Calculated properties

InGaAlSb2As (#6) by PET-OMat-S+D3(BJ) (machine-learned potential) -> B0 52 GPa
GaAlP2 (P-4m2), (100) surface, 13.6 Å film by PBE -> surface energy σ 0.83 J/m2
PdAs2 (palladium diarsenide) (#205) by PBEsol -> V/N 18.0 A^3/atom [experimental value: volume = 17.87 Å³/atom (diffraction)]
Te5Se (#5) by LDA -> V/N 29.9 A^3/atom
HfSn2S6 (#148) by PBE+D3(BJ) -> a 6.334 Å, lattice constant c 17.51 Å, theoretical density 4.981 g/cm^3, mean distance to the closest neighbouring atom 2.570 Å, mean layer spacing 5.836 Å
HfZrTi2O8 (I-4) by PBEsol -> hole conductivity effective mass (directional harmonic mean) 1.651 m₀
CaSb2 (calcium diantimonide) (#11), V_Ca (q = 0) defect, 24-atom simulation cell by PBEsol -> near-Fermi-level density of states (DOS, window half-width ≈ 0.4 eV) 0.300 states/eV per atom
Au3CuSn4 (#164) by MACE-MPA-0 (machine-learned potential) (remark: without LO-TO splitting) -> highest optical phonon frequency at Γ 184 1/cm
AlN (aluminium nitride), film with its surfaces parallel to the (110) planes, ≈9 Å thick, Al → Ga substitution at the outermost Al sites by r²SCAN -> calculated VBM–CBM gap 0.64 eV
tetragonal strontium zirconium trioxide (#140) by PBE -> V/N 14.2 A^3/atom [experimental value: SrZrO3 (Pnma): volume = 13.79 Å³/atom (diffraction)]
(11-20) GaAlNP surface (#160), slab thickness = 3.5 Å by PBE -> mean distance to the closest neighbouring atom 1.904 Å, height difference between the highest and lowest nuclei in the film 2.521 Å, shortest interatomic distance 1.744 Å
Cs2Pb2Cl5F (#38) by PBE -> CBM effective mass 0.32 m₀